Simulation summary

vdW-DF-cx run on rhombohedral TlCuF4 (R-3m) finished: atomic volume = 13 Å³ per atom
DFT-PBE run on Cs2Zn3ZrF12 (R-3m), +2.4% biaxial strain in the (0001) plane finished: atomic volume = 18 Å³ per atom
MACE-MPA-0 (machine-learned potential) run on monoclinic ZrSi5N8 (Pm) finished: atomic volume = 12 Å³ per atom
DFT-PBEsol run on rhombohedral SnCdO3 (R32) finished: electron effective mass m* = 0.15 m0
DFT-PBE run on rhombohedral Mg2AsI (R3m) (remark: doubtful: it includes the strain energy of another functional's geometry) finished: formation enthalpy = -0.6 eV per atom
PET-OMAD-S (machine-learned potential) run on tetragonal GaSb2P3 (I-4m2) finished: formation enthalpy = 0.2 eV per atom
LAK run on hexagonal BaCl2, -3% uniaxial deformation along [0001] finished: atomic volume = 30 Å³ per atom; vs expt.: unstrained BaCl2 (Fm-3m): volume = 32.95 Å³/atom (diffraction)
DFT-PBEsol run on tetragonal ZrPbO3 (P4mm) finished: lattice parameter along the a axis = 4.117 Å, c = 4.254 Å, mass density = 7.977 g/cm^3, mean nearest-neighbour distance = 2.134 Å; vs expt.: ZrPbO3 (Pbam): density = 8.3 g/cm³
DFT-PBE run on Co2PtAl2 (I4/mmm) finished: spin polarization near E_F = -60.06 %, largest on-site spin moment = 1.276 μB
DFT (r2SCAN) run on orthorhombic Ge2N2O (Cmc21), -1.5% uniaxial deformation along [001] finished: atomic volume = 14 Å³ per atom; vs expt.: unstrained Ge2N2O (Cmc21): volume = 13.68 Å³/atom (diffraction)
SevenNet-0 (machine-learned potential) run on rhombohedral Cd2GeSiO6 (R3) finished: modulus of rigidity (Hill average) = 46.88 GPa, VRH-averaged elastic modulus E = 127.5 GPa, second-order elastic constant C11 = 286.2 GPa, second-order elastic constant C12 = 136.9 GPa, second-order elastic constant C13 = 85.42 GPa, second-order elastic constant C33 = 210.5 GPa
EAM (force field) run on TiMo (Cmmm), +1% uniaxial strain along [001] (remark: doubtful: it relaxed to a cell whose proportions differ from the given one's by over 8%) finished: total energy per atom referenced to zero strain = 1.133 meV per atom, uniaxial normal stress (compression negative) = 2.200 GPa